PBE+D3(BJ) predicts that ordered W0.5Mo0.5S2 in #6 has a cell volume per atom of 18 Å³/atom.

rigid-ion Morse (force field) gives ordered Ba0.5Ca0.5ZrO3 in #123 a cell volume per atom of 14 Å³/atom.

PBE predicts that NaTl-type CdLi has a cell volume per atom of 19 Å³/atom.

CHGNet 0.3.0 (machine-learned potential) predicts that PtSiTi in #216 ([001] axis strained uniaxially by -1%) has a cell volume per atom of 17 Å³/atom.

GFN1-xTB (tight binding) gives Nb a cell volume per atom of 19 Å³/atom. Experiment gives it a volume of 18.56 Å³/atom (diffraction).

PBE gives B2C5Cr2Sc5 in #65 a cell volume per atom of 12 Å³/atom.

LDA predicts that PdMnTe2Se2 in P2/m has a cell volume per atom of 22 Å³/atom.

r²SCAN predicts that Co2RuSi in Fm-3m (remark: doubtful) has a cell volume per atom of 12 Å³/atom.

PBE predicts that CoPtNi2Si4 in Pm has a cell volume per atom of 13 Å³/atom.

PBE+D3(BJ) gives MoReS4 in #187 a cell volume per atom of 17 Å³/atom.

PBEsol gives Mn3Ni2Si in Fd-3m (+1.5% biaxial strain in the (001) plane) a cell volume per atom of 12 Å³/atom.

PBE gives NaSb in P21/c (-1.5% uniaxial strain along [100]) a cell volume per atom of 30 Å³/atom. In the lab, unstrained NaSb (P21/c) shows a volume of 29.80 Å³/atom (diffraction).

PBE predicts that rock-salt CTi in #225 has a cell volume per atom of 10 Å³/atom. As measured, it has a volume of 10.13 Å³/atom (diffraction).

r²SCAN gives PdF2-type F2Mg (at 10 gigapascals) a cell volume per atom of 9 Å³/atom. In experiments on F2Mg (P42/mnm) at ambient pressure, the volume is 10.73 Å³/atom (diffraction).

PBEsol predicts that IrSn2 in #225 (at 2 gigapascals) has a cell volume per atom of 21 Å³/atom. Measurements on IrSn2 (Fm-3m) at ambient pressure find a volume of 21.22 Å³/atom (diffraction).

PBE predicts that Ni has a cell volume per atom of 11 Å³/atom. In experiments on Ni (Fm-3m), the volume is 10.94 Å³/atom (diffraction).